How well do first-principles methods describe Np2Se5 (P42/nmc)?

### Lattice constant a
| source | value | notes |
|---|---|---|
| DFT (PBEsol) | 5.396 Å | calculated |
| measured | 5.449 Å | 100 K, diffraction |

### Lattice constant c
| source | value | notes |
|---|---|---|
| DFT (PBEsol) | 10.31 Å | calculated |
| measured | 10.643 Å | 100 K, diffraction |

### Volume
| source | value | notes |
|---|---|---|
| DFT (PBEsol) | 21.45 Å³/atom | calculated |
| DFT (r2SCAN) | 23.51 Å³/atom | calculated |
| r2SCAN+rVV10 | 23.13 Å³/atom | calculated |
| PET-OMat-S (machine-learned potential) | 23.01 Å³/atom | calculated |
| MACE-MPA-0 (machine-learned potential) | 23.23 Å³/atom | calculated |
| measured | 22.57 Å³/atom | 100 K, diffraction |